Computed values

BaLi2Ga in R-3m was studied in r2SCAN+D3(BJ) (remark: doubtful: it includes the strain energy of another functional's geometry), where its enthalpy of formation equals -0.2 eV/atom.
cubic CdUBa2O6 in Fm-3m was studied in HSE06 hybrid DFT, where its length of lattice vector a equals 8.636 Å, its ρ_calc equals 7.437 g/cm^3 and its mean NN distance equals 2.276 Å.
Within GGA-PBEsol, monoclinic SnGe3SSe3 in Cm is found to have a polycrystalline shear modulus in the Voigt-Reuss-Hill approximation of 25.56 GPa, a VRH Young's modulus of 64.84 GPa, a Poisson's ratio νH in the Hill approximation of 0.268, a longitudinal wave speed cL in a polycrystal of 3.793 km/s, a transverse elastic wave velocity in the polycrystal of 2.134 km/s and a Debye temperature from elastic constants of 250.8 K.
tetragonal Au2Nb3 in I4/mmm was studied in GGA-PBEsol, where its mean atomic volume equals 17 Å3/atom. When Au2Nb3 (I4/mmm) is measured, the volume is 17.34 Å³/atom (diffraction).
YNi2O6 in P-31m was studied in r2SCAN meta-GGA, where its density of electronic states g(E) within roughly 0.2 eV on either side of the Fermi level equals 0.551 states/eV per atom, its spin polarization near the Fermi level equals -86.24 % and its largest on-site spin moment equals 0.130 μB.
Within r2SCAN meta-GGA, cubic PtMnFe2 in Fm-3m is found to have a density of electronic states g(E) within roughly 0.2 eV on either side of the Fermi level of 0.705 states/eV per atom, an average band velocity magnitude at EF of 3.762 10⁵ m/s, a spin polarization near the Fermi level of -61.59 % and a largest on-site spin moment of 3.520 μB.
tetragonal Eu2STe in P4/mmm (+1% uniaxial strain along [100]) was studied in GGA-PBEsol, where its average band velocity magnitude at EF equals 0.570 10⁵ m/s, its spin polarization near the Fermi level equals 94.79 %, its largest on-site spin moment equals 6.583 μB, its strain-induced change in total energy equals 0.464 meV/atom and its uniaxial stress (tension positive) equals 0.642 GPa.
Within rVV10, monoclinic C7H7NO2S4 in P21/c (remark: doubtful) is found to have a harmonic mean of the directional hole effective masses of 4.385 m0.